| Formula | Symmetry | Case | Theory | Remark | Result | experiment |
|---|---|---|---|---|---|---|
| HgZn2S3 | R3 | - | HISS | - | theoretical widest gap near the Fermi level 2.532 eV; theoretical gap between filled and empty levels 2.532 eV | - |
| monoclinic Ga₂In₃Sc₃N₈ | Pm | tin at the indium position (Sn_In) (site 3 of 3), 1/6 substitution | r2SCAN | - | theoretical widest gap near the Fermi level 1.476 eV; theoretical gap between filled and empty levels 0.000 eV | - |
| B1 lead(II) telluride | - | rhenium at the lead position (Re_Pb), doped with 6.25% rhenium | r2SCAN | doubtful | theoretical widest gap near the Fermi level 0.540 eV | undoped PbTe (cubic, Fm-3m): band gap 0.31 eV (298 K) |
| trigonal Mg₂CaPAs | P3m1 | neutral interstitial arsenic (Asᵢ), 30-atom host supercell | PBEsol | - | theoretical widest gap near the Fermi level 0.782 eV; theoretical gap between filled and empty levels 0.000 eV | - |
| rhombohedral Zn₃HgCd₃S₇ | R3m | neutral zinc vacancy (V_Zn) (site 1 of 3), 42-atom host supercell | HSE06 | doubtful: the moment doesn't fit the electron count, so bands are partly filled on this k-mesh | theoretical widest gap near the Fermi level 1.278 eV; theoretical gap between filled and empty levels 0.000 eV; net spin moment of the cell 1 μB; largest spin moment on one atom 0.414 μB | - |
| RbBrCl2 | R-3m | neutral Rb vacancy, 48-atom cell | r²SCAN+D3(BJ) | - | theoretical widest gap near the Fermi level 2.599 eV; theoretical gap between filled and empty levels 0.000 eV | - |
| MgHgZn2Te4 | P3m1 | neutral Mg vacancy, 32-atom cell | HSE06 | doubtful: the moment doesn't fit the electron count, so bands are partly filled on this k-mesh | theoretical widest gap near the Fermi level 1.200 eV; theoretical gap between filled and empty levels 0.000 eV; net spin moment of the cell 1 μB; largest spin moment on one atom 0.270 μB | - |
| tetragonal Cu₂MgGeTe₄ | I-42m | - | B3LYP | - | theoretical widest gap near the Fermi level 1.292 eV; theoretical gap between filled and empty levels 1.292 eV | - |
| InGaSe2 | P-6m2 | Sn substituting for Ga (next to 1 In and 3 Se), 1 in 12 | GAM | doubtful | theoretical widest gap near the Fermi level 0.245 eV | - |
| Cd3ZnSn2O8 | Pm | neutral Zn-on-Sn antisite (site 2 of 2), 28-atom cell | HSE06 | - | theoretical widest gap near the Fermi level 0.988 eV; theoretical gap between filled and empty levels 0.000 eV; net spin moment of the cell 2 μB; largest spin moment on one atom 0.349 μB | - |
| CaYAuSeTe2 | Cmcm | Co substituting for Au, 1 in 6 | r²SCAN+rVV10 | doubtful: the run may have ended in a false, metastable or unconverged electronic or spin state | theoretical widest gap near the Fermi level 0.428 eV; theoretical gap between filled and empty levels 0.428 eV | - |
| monoclinic SnPdSe₃ | C2/m | gallium at the palladium position (Ga_Pd), 1/6 substitution | r2SCAN | - | theoretical widest gap near the Fermi level 0.401 eV; theoretical gap between filled and empty levels 0.139 eV | - |
| rhombohedral AlGa₄InN₆ | R3 | - | WC | - | theoretical widest gap near the Fermi level 1.762 eV; theoretical gap between filled and empty levels 1.762 eV | - |
| InAl2BP4 | Pm | Si substituting for P (site 4 of 4), 1 in 16 | LDA | - | theoretical widest gap near the Fermi level 0.436 eV; theoretical gap between filled and empty levels 0.000 eV | - |
| orthorhombic BiMg₂AsO₆ | Cmcm | chlorine at the oxygen position (Cl_O) (4-fold site), 1/24 substitution | HSE06 | - | theoretical widest gap near the Fermi level 4.098 eV; theoretical gap between filled and empty levels 0.000 eV | - |
| hexagonal ordered Li₃As₀.₅Sb₀.₅ | P-6m2 | - | HSE06 | - | theoretical widest gap near the Fermi level 0.891 eV; theoretical gap between filled and empty levels 0.891 eV | - |
| MgCd2ZnSe4 | P-42m | - | HSE06 | - | theoretical widest gap near the Fermi level 2.101 eV; theoretical gap between filled and empty levels 2.101 eV | - |
| o-silicon diphosphide | Pnma | germanium at the phosphorus position (Ge_P) (site 1 of 4), 1/32 substitution | rVV10 | - | theoretical widest gap near the Fermi level 0.686 eV; theoretical gap between filled and empty levels 0.166 eV | undoped SiP2 (Pnma): optical gap 2.06 eV (5.5 K, A-exciton photoluminescence) |
| trigonal ordered CdSe₀.₇₅Te₀.₂₅ | P3m1 | phosphorus at the selenium position (P_Se) (site 1 of 6), 1/18 substitution | AM05 | doubtful | theoretical widest gap near the Fermi level 0.298 eV | - |
| trigonal Lu₃YLa₂O₉ | P3m1 | scandium at the lutetium position (Sc_Lu) (site 2 of 3), 1/9 substitution | r2SCAN | - | theoretical widest gap near the Fermi level 4.257 eV; theoretical gap between filled and empty levels 4.257 eV | - |
| orthorhombic ordered Cd₀.₇₅Zn₀.₂₅Te | Pmc2₁ | neutral copper interstitial (Cuᵢ), 32-atom host supercell | HSE06 | - | theoretical widest gap near the Fermi level 1.431 eV; theoretical gap between filled and empty levels 0.000 eV | - |
| tetragonal InCd₂AgSe₄ | I-42m | - | HISS+SOC | - | theoretical widest gap near the Fermi level 1.528 eV; theoretical gap between filled and empty levels 1.528 eV | - |
| tetragonal Al₂GaInP₄ | P-4m2 | - | PBEsol | - | theoretical widest gap near the Fermi level 1.399 eV; theoretical gap between filled and empty levels 1.399 eV | - |
| double perovskite BiLuSr₂O₆ | - | yttrium at the lutetium position (Y_Lu), 1/4 substitution | OFR2 | doubtful | theoretical widest gap near the Fermi level 2.242 eV | - |
| HfS3 | P21/m | Sc substituting for Hf, 1 in 8 | HSE06+D3(BJ) | - | theoretical widest gap near the Fermi level 1.801 eV; theoretical gap between filled and empty levels 0.000 eV | undoped HfS3 (monoclinic P2_1/m, P21/m): band gap 2.45 eV (single crystal, UV-VIS absorption) |
| orthorhombic strontium carbonate | Ama2 | - | RS-DDH | - | theoretical widest gap near the Fermi level 8.584 eV; theoretical gap between filled and empty levels 8.584 eV | - |
| trigonal Al₄Ga₂P₃As₃ | P3m1 | mercury at the aluminum position (Hg_Al) (site 4 of 4), 1/16 substitution | HSE06 | - | theoretical widest gap near the Fermi level 1.812 eV; theoretical gap between filled and empty levels 0.000 eV | - |
| cubic OsLaRa₂O₆ | Fm-3m | neutral oxygen vacancy (V_O), 30-atom host supercell | r2SCAN | not the ground state | theoretical widest gap near the Fermi level 0.533 eV; theoretical gap between filled and empty levels 0.000 eV | - |
| trigonal Hg₂BeTe₃ | P3m1 | arsenic at the tellurium position (As_Te) (site 4 of 6), 1/24 substitution | HSE06 | - | theoretical widest gap near the Fermi level 0.515 eV; theoretical gap between filled and empty levels 0.000 eV | - |
| Ba2LaTaO6 | C2/m | Mn substituting for Ta, 1 in 4 | HSE06 | - | theoretical widest gap near the Fermi level 2.967 eV; theoretical gap between filled and empty levels 0.495 eV; net spin moment of the cell 2 μB; largest spin moment on one atom 2.724 μB | - |
| rhombohedral Al₅PAsSb₃ | R3m | zinc at the aluminum position (Zn_Al) (next to 3 P and 1 Sb), 1/20 substitution | HSE06 | - | theoretical widest gap near the Fermi level 1.145 eV; theoretical gap between filled and empty levels 0.000 eV | - |
| monoclinic Zn₂Si₂PAs₃ | C2 | sulfur at the phosphorus position (S_P), 1/4 substitution | PBEsol+D3 | - | theoretical widest gap near the Fermi level 0.928 eV; theoretical gap between filled and empty levels 0.000 eV | - |